Simulation summary

[r2SCAN] BeZn3S4 (space group P-43m, #215), uniaxial strain ε = +0.8% along [001]: mean atomic volume = 18.2 Å³/atom
[HSE06] Ba4BiTe2I (space group I4/mmm, #139): calculated min. direct gap = 1.155 eV
[PET-OMat-S (machine-learned potential)] Hf2Mo (space group I4/mmm, #139): E_f = 0.00 eV/atom
[HSE06] LaNbS4 (space group P2/c): E_f = -1.57 eV/atom
[PBEsol] Rb2KTlI4 (space group P2/m): lowest q = 0 optical phonon frequency ν_opt (minus sign if imaginary) = 21.99 1/cm, mean electronic dielectric constant ε∞ = 3.466, polarization-averaged long-wavelength refractive index = 1.862
[PET-OMat-S (machine-learned potential)] In7NAs6 (space group R3m, #160): lowest q = 0 optical phonon frequency ν_opt (minus sign if imaginary) = 24.51 1/cm
[PBEsol] Au3VTe4 (space group P-43m, #215): calculated Eg = 0.52 eV
[HSE06] MgCaZn3O5 (space group Imm2, #44): mean atomic volume = 12.9 Å³/atom
[PBEsol] Ba2As (space group I4/mmm, #139), ε_biax = +3% in the (100) plane: lattice constant c = 18.33 angstrom, density ρ = 5.183 g/cc, mean nearest-neighbor separation = 3.408 angstrom, shortest Ba–neighbor distance in the first coordination shell = 3.384 angstrom, maximum distance from Ba to its first-shell neighbors = 3.625 angstrom, strain component in the direction normal to (100) = -1.336 %; vs experiment: unstrained Ba2As (I4/mmm): a = 5.13, c = 17.36 Å (diffraction)
[r2SCAN] Hf4CN (space group Cmmm, #65): mean atomic volume = 15.8 Å³/atom
[HSE06] LaAuZn2In (space group F222, #22): mean atomic volume = 21.8 Å³/atom
[HSE06] Mg2GaPN4 (space group Pmn21): calculated Eg = 4.08 eV
[PET-OMAD-S (machine-learned potential)] HgZn3S4 (space group P-4m2, #115): mean κ_lat (T = 300 K) = 3.911 W m-1 K-1, phonon thermal conductivity perpendicular to the c-axis at 300 K = 4.902 W m-1 K-1, c-axis lattice thermal conductivity at 300 K = 1.930 W m-1 K-1, mean κ_lat of the monoisotopic crystal at T = 300 K = 4.058 W m-1 K-1
[HSE06] Ti4PAsBiSb (space group P2/m), +3% biaxial strain in the (001) plane: DOS near EF (about ±0.2 eV) = 0.397 states/eV per atom, E_strain = 18.20 meV/atom, mean biaxial stress (tension positive) = 5.034 GPa
[r2SCAN] Ti2TaMo3 (space group P2/m, #10): DOS near EF (about ±0.2 eV) = 1.109 states/eV per atom, direction-averaged ωp = 6.125 eV, orientationally averaged ρλ figure of merit = 6.656 10⁻¹⁶ Ω m²
[r2SCAN] AuF3 (space group P6322, #182) (remark: doubtful): lowest q = 0 optical phonon frequency ν_opt (minus sign if imaginary) = -118.9 1/cm
[MACE-MPA-0 (machine-learned potential)] C15 NbCr2 (space group Fd-3m, #227), +1.5% biaxial (001) strain at constant perpendicular cell length: E_strain = 8.881 meV/atom, mean biaxial stress (tension positive) = 6.618 GPa
[r2SCAN] La2NiTe (space group R-3m, #166): lowest q = 0 optical phonon frequency ν_opt (minus sign if imaginary) = 57.67 1/cm
[HSE06] Rb2NaMgF6 (space group Fm-3m, #225): E_f = -2.67 eV/atom
[TASK] KInMo2O8 (space group P-3m1, #164) (remark: doubtful): harmonic average of the effective mass of holes over crystal directions = 3.101 m_e
[r2SCAN] La4AlGa3 (space group Cm), -2% biaxial strain in the (001) plane (remark: without LO-TO splitting): maximum zone-center phonon frequency (no LO-TO splitting) = 288 1/cm
[PBEsol] LiZn2ScO4 (space group I-42m): mean atomic volume = 11.8 Å³/atom
[vdW-DF2] K2SCl4 (space group I4/mmm, #139) (remark: doubtful): harmonic average of the effective mass of holes over crystal directions = 5.811 m_e
[PBEsol] AgAl4 (space group I4/mmm, #139) (remark: without LO-TO splitting): maximum zone-center phonon frequency (no LO-TO splitting) = 321 1/cm